DFT results

Compound  Symmetry  Case  Method  Result  measured
La5Nd2O10  P63/mmc  -  r²SCAN  average volume per atom 16.4 A^3/atom  -
Mg4Cd4O(O2)F12  R3m, no. 160  -  r2SCAN+rVV10  average volume per atom 11.7 A^3/atom  -
Sc4V3SiO16  C222, no. 21  -  r2SCAN+U  elastic shear modulus 49 GPa; modulus of elasticity in tension 134 GPa  -
LiMoO3  P-1, no. 2  -  r2SCAN+rVV10  magnetic moment 0.00 Bohr magnetons per atom  -
KC3H3O4N2·H2O  Pnnm, no. 58  -  r²SCAN  average volume per atom 10.5 A^3/atom  volume = 10.72 Å³/atom (296 K, diffraction)
Mo3Ir3Ga  P63/m, no. 176  -  r2SCAN+rVV10  elastic shear modulus 124 GPa; modulus of elasticity in tension 327 GPa  -
α-quartz germania  P3121, no. 152  Ga at the Ge position  the study of a defect (r2SCAN, against HSE06's band edges, with one trapped carrier's self-interaction removed)  ΔH_f of the defect at E_F = E_VBM + E_g/2 in its most favorable growth limit 1.65 eV  -
Ba2Sr3Ni2Sc4Si2O10  I4/mmm  -  r²SCAN  bulk modulus 106 GPa  -
TiNbTe4  P21/m  -  r2SCAN+D4  elastic shear modulus 20 GPa; modulus of elasticity in tension 49 GPa  -
RhSn  P6/mmm  (20-21) surface  r²SCAN  WF 4.61 eV  -
Lu3Ag2Zn2(110) slab  I4/mmm, no. 139  -  r²SCAN  surface formation energy 1.26 J/m²  -
fluorite-type cobalt disilicide  -  -  PBEsol  computed band-gap energy 0.00 eV  -